{"compound": "Sc3BO6", "space_group": "Pnma", "method": "r2SCAN meta-GGA", "volume [Å³ per atom]": 10.8}
{"compound": "HgCdO2", "space_group": "C2/m", "system": "temperature: 300, mass of: O, mass: 79.0", "method": "Boltzmann equation in r2SCAN+rVV10, with O's mass set to 79", "mean lattice thermal conductivity at 300 K by the Boltzmann equation in r2SCAN, with one element's mass changed [W/(m K)]": 5.99, "lattice thermal conductivity in its best direction at 300 K by the Boltzmann equation in r2SCAN, with one element's mass changed [W/(m K)]": 8.22, "lattice thermal conductivity in its worst direction at 300 K by the Boltzmann equation in r2SCAN, with one element's mass changed [W/(m K)]": 3.77, "ratio of the best direction's lattice thermal conductivity to the worst's at 300 K by the Boltzmann equation in r2SCAN, with one element's mass changed": 2.18, "mean lattice thermal conductivity with one isotope of each element at 300 K by the Boltzmann equation in r2SCAN, with one element's mass changed [W/(m K)]": 6.02, "mean width of the phonons, as a share of their frequency, at 300 K by the Boltzmann equation in r2SCAN, with one element's mass changed [%]": 2.11}
{"compound": "Ba2HgI6", "space_group": "P21/c", "method": "r2SCAN+rVV10", "formation energy [eV per atom]": -1.49}
{"compound": "Hg3GeO4", "space_group": "P1", "method": "r2SCAN meta-GGA", "formation energy [eV per atom]": -0.82}
{"compound": "Mg2TeI2", "space_group": "R-3m", "method": "HSE06 with spin-orbit coupling", "inversion energy by HSE06 (negative if inverted) [eV]": 3.11, "band gap by HSE06 with spin-orbit coupling [eV]": 2.04, "topological band gap by HSE06 [eV]": 0.00}
{"compound": "Zn4TeSe3", "space_group": "R3m", "method": "r2SCAN meta-GGA", "bulk modulus [GPa]": 60}
{"compound": "CrBr3", "space_group": "P63/mcm", "system": "(10-10) surface", "method": "r2SCAN+U+rVV10", "ionization potential [eV]": 7.02}
{"compound": "Ba5Bi3F", "space_group": "I4/mcm", "method": "r2SCAN+rVV10", "density [g/cm³]": 6.27, "energy above competing phases [meV/atom]": -32, "cohesive energy [eV/atom]": 3.90}
{"compound": "AgScSeS", "space_group": "R3m", "method": "r2SCAN meta-GGA", "formation energy [eV per atom]": -1.36}
{"compound": "FeAl5", "space_group": "I4/mcm", "method": "r2SCAN meta-GGA", "largest atomic moment [μB]": 1.28, "magnetisation [T]": 0.00, "size of the spin polarisation at Fermi level [%]": 0.00, "lead of parallel spins over the best other order [meV per magnetic atom]": -8}
{"compound": "Pu2Si3", "space_group": "Cmcm", "method": "r2SCAN meta-GGA", "width of the hyperbolic range of photon energy [eV]": 0.00, "chroma C*": 5, "lightness L*": 76.6, "redness a*": -1, "yellowness b*": 5, "least plasma energy over polarisations [eV]": 0.37}
{"compound": "YAP (yttrium orthoaluminate)", "method": "r2SCAN meta-GGA", "electronic permittivity by r2SCAN": 3.85, "measured": "electronic permittivity 3.625 (orthorhombic distorted perovskite (Pbnm), single crystal, along b, 300 K, spectroscopic ellipsometry)"}